DFT results

NbON in P21/m, No. 11 by r²SCAN => computed E_gap 1.7 eV [expt.: NbON (P21/c): band gap 2.1 eV (film)]
Cd2AsCl2 in P21/c, No. 14 by r²SCAN+rVV10 => computed E_gap 1.4 eV
U3O7S in Pm, No. 6 by HSE06 => computed E_gap 2.2 eV
Tl2Zr(BO3)2 in R-3m, No. 166 by HSE06 => computed E_gap 4.8 eV
TlSn2SbO8 in Cmmm, No. 65 by HSE06 => computed E_gap 1.7 eV
SrYb(OH)2Br2 in P3m1, No. 156 by HSE06 => computed E_gap 2.2 eV
C4H6FN3Zn in I-42d, No. 122 by r²SCAN+rVV10 => computed E_gap 5.2 eV
Ac3Cu2MnO9 in P-3m1, No. 164 by r²SCAN+U => computed E_gap 0.1 eV
RbAg3Zn4F12 in Im-3, No. 204 by HSE06 => computed E_gap 3.8 eV
RbLaPdO3 in C2/m, No. 12 by HSE06 => computed E_gap 2.1 eV
chalcopyrite LiGaTe2 by HSE06 => computed E_gap 2.5 eV [expt.: band gap 2.41 eV (chalcopyrite, single crystal, 298 K)]
Ca2RhP in R3m, No. 160 by r²SCAN+rVV10 => computed E_gap 0.0 eV
Rb3AlH6 in Fm-3m, No. 225 by HSE06 => computed E_gap 3.8 eV
Li2CuCl4 in C2/m, No. 12 by HSE06 => computed E_gap 3.0 eV
Sc3PtGa5 in P-62m, No. 189 by r²SCAN => computed E_gap 0.0 eV
C9H12Cl2NO4P in P-1, No. 2 by HSE06 => computed E_gap 3.4 eV